DFT results

Within rev-vdW-DF2, PbSiPSb [#160] (on the lattice of PbSiAsSb) (remark: without LO-TO splitting) is found to have a highest zone-center phonon frequency of 489 cm-1.
In experiments on unstrained AlAs (zinc blende, F-43m), the highest zone-centre phonon is 363 cm⁻¹ (Raman). Within PBE, wurtzite AlAs [P63mc] (+1.5% uniaxial strain along [1-100], other dimensions held) (remark: without LO-TO splitting) is found to have a highest zone-center phonon frequency of 345 cm-1.
When unstrained BaTiO3 (tetragonal perovskite, P4mm) is measured, the highest zone-centre phonon is 520 cm⁻¹ (powder, 300 K, Raman spectroscopy). Within PBE+U, tetragonal BaTiO3 [P4mm] (+0.8% biaxial strain in the (100) plane) (remark: without LO-TO splitting) is found to have a highest zone-center phonon frequency of 465 cm-1.
Within MACE-MPA-0 (machine-learned potential), Zr2Ti2CN3 [#166] (remark: without LO-TO splitting) is found to have a highest zone-center phonon frequency of 581 cm-1.
In experiments on PtS2 (P-3m1), the highest zone-centre phonon is 343 cm⁻¹ (film, Raman). PtS2 [#164] was studied in optB88-vdW (remark: without LO-TO splitting), where its highest zone-center phonon frequency equals 337 cm-1.
NiCu2Hg [#123] was studied in MACE-MPA-0 (machine-learned potential) (remark: without LO-TO splitting), where its highest zone-center phonon frequency equals 197 cm-1.
When Ge3Si7 (alloy, Fd-3m) is measured, the highest zone-centre phonon is 499 cm⁻¹ (film, Raman). Ge3Si7 [R3m] was studied in PET-MAD-S 1.6 (machine-learned potential) (remark: without LO-TO splitting), where its highest zone-center phonon frequency equals 495 cm-1.
TaC [#225] (on the lattice of ZrC) was studied in PBEsol (remark: doubtful; without LO-TO splitting), where its highest zone-center phonon frequency equals 395 cm-1.
Within rigid-ion Morse (force field), MgZn6O7 [#8] (remark: without LO-TO splitting) is found to have a highest zone-center phonon frequency of 673 cm-1.
Experimentally, unstrained SiC (3C (zinc blende), F-43m) has a highest zone-centre phonon of 797.5 cm⁻¹ (292 K, FTIR reflectance). Within GFN1-xTB (tight binding), 3C-SiC [#216] (+1% biaxial strain in the (111) plane) (remark: without LO-TO splitting) is found to have a highest zone-center phonon frequency of 681 cm-1.
CaCd2As2 [#164] (on the lattice of CaCd2Sb2) was studied in PET-OMAD-S (machine-learned potential) (remark: without LO-TO splitting), where its highest zone-center phonon frequency equals 148 cm-1.
K3Sb [#225] (at 2 GPa) was studied in PBE+D3 (remark: without LO-TO splitting), where its highest zone-center phonon frequency equals 130 cm-1.
An atomically thin sheet of WAsBr (+2% biaxial strain in its plane) was studied in PBEsol (remark: without LO-TO splitting), where its highest zone-center phonon frequency equals 270 cm-1.
InGaAl2N4 [#6] (+1.5% uniaxial strain along [100]) was studied in PBEsol (remark: without LO-TO splitting), where its highest zone-center phonon frequency equals 708 cm-1.
Pb3ZrHf2O9 [#25] (on the lattice of Pb3ZrTi2O9) was studied in PBEsol (remark: without LO-TO splitting), where its highest zone-center phonon frequency equals 826 cm-1.
Within PET-OMat-S (machine-learned potential), Pb4MgS4Se [#8] (remark: without LO-TO splitting) is found to have a highest zone-center phonon frequency of 231 cm-1.
Sr2ZnN2 [#139] (-2% biaxial strain in the (100) plane) was studied in PBEsol (remark: without LO-TO splitting), where its highest zone-center phonon frequency equals 693 cm-1.
SnGe [#12] (+3% biaxial strain in the (010) plane) was studied in PET-OMat-S (machine-learned potential) (remark: without LO-TO splitting), where its highest zone-center phonon frequency equals 148 cm-1.
In the lab, Si0.75Ge0.25 (diamond-type random alloy, Fd-3m) shows a highest zone-centre phonon of 502 cm⁻¹ (film, 300 K, Raman scattering). Within PBEsol, GeSi3 [#44] (+1.5% biaxial strain in the (010) plane, other dimensions held) (remark: without LO-TO splitting) is found to have a highest zone-center phonon frequency of 478 cm-1.
In experiments on unstrained TiO2 (rutile, P42/mnm), the highest zone-centre phonon is 826 cm⁻¹ (Raman). Within PBE, rutile TiO2 [#136] (-2% uniaxial strain along [001]) (remark: without LO-TO splitting) is found to have a highest zone-center phonon frequency of 773 cm-1.
Measurements on unstrained ZnTe (F-43m) find a highest zone-centre phonon of 176.8 cm⁻¹ (inelastic neutron scattering at room temperature). Within PBE, ZnTe (+1% biaxial strain in the (111) plane) (remark: without LO-TO splitting) is found to have a highest zone-center phonon frequency of 166 cm-1.
TaNbN2 [#25] was studied in LDA (remark: without LO-TO splitting), where its highest zone-center phonon frequency equals 605 cm-1.
Within PBEsol, PbSi2N4 [#11] (remark: without LO-TO splitting) is found to have a highest zone-center phonon frequency of 995 cm-1.
Experiment gives Si0.5Ge0.5 (diamond-type random alloy, Fd-3m) a highest zone-centre phonon of 490 cm⁻¹ (film, 300 K, Raman scattering). Within PET-OMAD-S (machine-learned potential), SiGe [#44] (remark: without LO-TO splitting) is found to have a highest zone-center phonon frequency of 474 cm-1.
Ta4MoC5 [R-3m] was studied in PET-OMat-S (machine-learned potential) (remark: without LO-TO splitting), where its highest zone-center phonon frequency equals 637 cm-1.
Within Stillinger-Weber (force field), Zn2CdHgTe4 [P-42m] (remark: without LO-TO splitting) is found to have a highest zone-center phonon frequency of 261 cm-1.
α-SnO [P4/nmm] was studied in LDA (remark: without LO-TO splitting), where its highest zone-center phonon frequency equals 472 cm-1.
In experiments on Y2O3 (Ia-3), the highest zone-centre phonon is 592 cm⁻¹ (powder, Raman). Y2O3 [Pbcn] was studied in PBE (remark: without LO-TO splitting), where its highest zone-center phonon frequency equals 551 cm-1.
Within MACE-MPA-0+D3(BJ) (machine-learned potential), Sr2HfSnO6 [#87] (remark: without LO-TO splitting) is found to have a highest zone-center phonon frequency of 765 cm-1.
Within PBE, InAlPSb [#156] (remark: without LO-TO splitting) is found to have a highest zone-center phonon frequency of 391 cm-1.
cubic WO3 was studied in PET-OMAD-S (machine-learned potential) (remark: without LO-TO splitting), where its highest zone-center phonon frequency equals 582 cm-1.
Ti2NbVN4 [#12] was studied in PET-MAD-S 1.6 (machine-learned potential) (remark: without LO-TO splitting), where its highest zone-center phonon frequency equals 604 cm-1.